Computed values

Calculations on In₃Se₄S in Cm with r2SCAN+rVV10 yield a total magnetic moment per atom of 0.00 μB per atom. Calculations on NaLiSiB₃ in P-3m1 with HSE06 yield a calculated Eg^dir of 2.25 eV. With HSE06, we obtain for Mg₂HgSe₂ in P3c1 a calculated energy band gap of 1.13 eV. With r2SCAN, we obtain for NbSi₂ in Fddd a G of 139 GPa and an elastic modulus of 333 GPa. Measurements on NbSi2 (P6222) find a shear modulus of 153.2 GPa (single crystal, resonant ultrasound spectroscopy) and a Young's modulus of 362 GPa. Calculations on Li2FeSiO4 in Pmn21 with r2SCAN+U yield a bulk modulus of 98 GPa. Calculations on MgTa₂O₆ in Pbcn with r2SCAN yield a formation energy from the elements of -3.10 eV per atom. Calculations on Cu₄GeS₄ in P2₁/c with r2SCAN yield a bulk modulus of 76 GPa. With r2SCAN, we obtain for V₃Mo₂Re₄N₈ in P-6m2 a density of 11.88 g cm⁻³, an E_hull (compound itself excluded from the hull) of 36 meV atom⁻¹, a cohesive energy of 6.15 eV per atom and a D(EF) of 0.23 per eV per atom. With HSE06, we obtain for CsTaMoSe₂S₂ in Pmm2 a calculated energy band gap of 1.75 eV. With r2SCAN, we obtain for the (101) surface of CaNiGa3 in I4mm (no spin) a surface formation energy of 1.15 J/m^2. With r2SCAN, we obtain for a neutral Se vacancy defect in La₂Pd₂Se in P-3m1 (at the Se-rich extreme) a defect formation energy of 4.63 eV. Calculations on Ag₃Ir₄O₁₄ in R-3m with r2SCAN yield a density of 8.63 g cm⁻³, an E_hull (compound itself excluded from the hull) of 58 meV atom⁻¹, a cohesive energy of 4.21 eV per atom and a D(EF) of 0.53 per eV per atom. With r2SCAN, we obtain for Nb2O5 in I-4m2 a V/N of 13.9 Å^3/atom. When Nb2O5 (C2/c) is measured, the volume is 11.91 Å³/atom (diffraction). Calculations on AgVMoS₄ in Pmma with r2SCAN+rVV10 yield a V/N of 18.8 Å^3/atom. With r2SCAN, we obtain for interstitial H in Na9CaZr24N36 in P2/m a binding energy of an extra hydrogen atom to the host lattice of 2.02 eV, a V(host + one H atom) − V(host) of -1.6 Å3 and a net cell magnetic moment change ΔM for one added H atom of 0.00 Bohr magnetons. Calculations on NaTe₂ in I4/mcm with r2SCAN yield a formation energy from the elements of -0.52 eV per atom. With PBEsol, we obtain for Tl₃CaCdTa₃O₁₄ in C2/c a formation energy from the elements of -2.05 eV per atom. Calculations on Rb₄Y₂CdHfO₈ in C2/m with r2SCAN+rVV10 yield a formation energy from the elements of -2.68 eV per atom. Calculations on RbHfON in P4/nmm (element: O, hole: whole) with r2SCAN, with a whole hole yield an O K-edge energy at the first inflection point (full core hole) of 531.5 eV, a full-core-hole first-peak position in O 1s XAS of 532.0 eV, an absorption cross-section at the first O K-edge peak with a full core hole of 1.446 Mb and a photon energy of the most intense O 1s NEXAFS resonance with a full core hole of 532.0 eV. With DD-r2SCANH with spin-orbit coupling, we obtain for YWO₄ in P-1 a difference between the lowest direct and fundamental band gaps (E_dir − Eg) in DD-r2SCANH of 0.10 eV. Calculations on the (010) surface of Ga8Ge in Fmmm with r2SCAN (remark: on (010), next to Ga) yield a dissociative chemisorption energy of H₂O with fragments on neighbouring sites at the r²SCAN level of 0.29 eV. With PBEsol, we obtain for WB₂ in R-3m a formation energy from the elements of -0.39 eV per atom. With r2SCAN, we obtain for an ordered Rb₀.₅K₀.₅NbO₃(100) slab in P4mm a surface formation energy of 0.99 J/m^2. Calculations on Cs₂Sc₈Ge₄N₃ in I4/mmm (ISPIN = 1) with r2SCAN yield a formation energy from the elements of -1.11 eV per atom.